{"formula": "ReO3", "sg": "P6/mmm", "case": "on the lattice of WO3", "xc": "DFT-PBEsol", "calculated bandgap [eV]": 0.00, "experiment": "unstrained ReO3 (phase not stated): band gap 0 eV (metallic, no gap)"}
{"formula": "ordered In0.75Ga0.25Se0.75S0.25", "sg": "Cm, No. 8", "case": "biaxially strained by -1% in the (100) plane", "xc": "rev-vdW-DF2", "calculated bandgap [eV]": 0.54}
{"formula": "TlAgMnSnCl6", "sg": "R3, No. 146", "case": "at the lattice parameters of TlAgMnSnBr6", "xc": "DFT-r2SCAN", "calculated bandgap [eV]": 3.12}
{"formula": "Zr2WTiTe8", "sg": "C2/m, No. 12", "case": "biaxially strained by -4.5% in the (100) plane", "xc": "DFT-HSE06", "calculated bandgap [eV]": 0.00}
{"formula": "AgAu3In4O8", "sg": "R-3m, No. 166", "xc": "evGW@r²SCAN", "calculated bandgap [eV]": 1.72}
{"formula": "Hg6S4SeTe", "sg": "P3m1, No. 156", "xc": "PBE0", "calculated bandgap [eV]": 0.77}
{"formula": "Sr2Sc2O5", "sg": "C2/m", "xc": "DFT-HSE06", "calculated bandgap [eV]": 5.20}
{"formula": "Pb4ZnTe5", "sg": "C2/m, No. 12", "xc": "DFT-r2SCAN", "calculated bandgap [eV]": 0.17}
{"formula": "UAsTe", "sg": "P4/nmm, No. 129", "case": "(001) in-plane biaxial strain of +4.5%, no out-of-plane cell relaxation", "xc": "HISS", "calculated bandgap [eV]": 0.00, "experiment": "unstrained UAsTe (UGeTe type, I4/mmm): band gap 0 eV (metallic, no gap)"}
{"formula": "Ba2InSnP", "sg": "P2_1/m, No. 11", "xc": "PBEsol0", "remark": "doubtful", "calculated bandgap [eV]": 0.72}
{"formula": "Co3Ni", "sg": "P-6m2", "case": "+1% biaxial strain in the (0001) plane, other dimensions held", "xc": "rSCAN", "calculated bandgap [eV]": 0.00}
{"formula": "LaPtInO6", "sg": "P312", "case": "on the lattice of LaPtAlO6", "xc": "DFT-PBEsol", "calculated bandgap [eV]": 0.00}
{"formula": "Zn3SeTe2", "sg": "C222, No. 21", "case": "biaxially strained by -1.5% in the (001) plane", "xc": "AM05", "calculated bandgap [eV]": 0.28}
{"formula": "SrCu6F8", "sg": "R-3, No. 148", "case": "biaxially strained by +1.5% in the (0001) plane", "xc": "GW (G0W0 from PBEsol)", "calculated bandgap [eV]": 1.37}
{"formula": "Mo6MnFeAl4C4", "sg": "Cm", "case": "+0.8% uniaxial strain along [010]", "xc": "DFT-HSE06", "calculated bandgap [eV]": 0.00}
{"formula": "HfPd7", "sg": "Fm-3m, No. 225", "case": "at 6 GPa", "xc": "revTPSS", "calculated bandgap [eV]": 0.00}
{"formula": "Ni5AuIn2", "sg": "I4/mmm, No. 139", "xc": "r²SCAN-L", "calculated bandgap [eV]": 0.00}
{"formula": "4H-Ge", "case": "shear strain of +4.5% between the [11-20] and [1-100] directions", "xc": "TPSS", "calculated bandgap [eV]": 0.00}
{"formula": "CH8N4O4S", "sg": "P-1, No. 2", "case": "at 1.5 GPa", "xc": "DD-r²SCANH", "calculated bandgap [eV]": 9.40}
{"formula": "TlH2N", "sg": "P21/m", "case": "+0.5% biaxial strain in the (001) plane", "xc": "B1WC", "calculated bandgap [eV]": 1.49}
{"formula": "ordered In0.25Ga0.375Al0.375As", "sg": "P3m1, No. 156", "xc": "TASK", "calculated bandgap [eV]": 1.32}
{"formula": "C8H18N2S4", "sg": "C2/m, No. 12", "xc": "ωB97X", "calculated bandgap [eV]": 7.48}
{"formula": "ZrHf4Co", "sg": "P4/mmm, No. 123", "case": "+2.4% [001] uniaxial strain", "xc": "HSE12", "calculated bandgap [eV]": 0.00}
{"formula": "NbW3S3Se5", "sg": "P3m1, No. 156", "xc": "HSE06+D3(BJ)", "calculated bandgap [eV]": 0.00}
{"formula": "ordered In0.2Al0.8P0.2As0.8", "sg": "Imm2, No. 44", "xc": "DFT-HSE06", "calculated bandgap [eV]": 2.00}
{"formula": "Y2Pt", "sg": "Pnma, No. 62", "case": "(100) in-plane biaxial strain of +2%, no out-of-plane cell relaxation", "xc": "DFT-PBEsol", "calculated bandgap [eV]": 0.00}
{"formula": "β-BiI", "sg": "C2/m", "xc": "DFT-HSE06", "calculated bandgap [eV]": 1.19, "experiment": "band gap 0.14 eV (ARPES on cleaved)"}
{"formula": "Cd2SnGeP2Bi2", "sg": "C2", "xc": "vdW-DF-C09", "calculated bandgap [eV]": 0.00}
{"formula": "C14H8Se2", "sg": "P2_1/c, No. 14", "case": "at the lattice parameters of C14H8S2", "xc": "DFT-r2SCAN", "calculated bandgap [eV]": 2.45}
{"formula": "1T'-MoTe2", "case": "at 0.5 GPa", "xc": "r²SCAN+D3(BJ)", "calculated bandgap [eV]": 0.00, "experiment": "MoTe2 (P21/m): band gap 0.01 eV (film, 1 layer, Arrhenius fit of resistance near charge neutrality)"}
{"formula": "ordered In0.25Sc0.25Al0.5N", "sg": "I-4m2, No. 119", "xc": "v2-sregTM", "calculated bandgap [eV]": 2.10}
{"formula": "CuAuAl2Se4", "sg": "I-4, No. 82", "case": "at 2 GPa", "xc": "DFT-HSE06", "calculated bandgap [eV]": 1.89}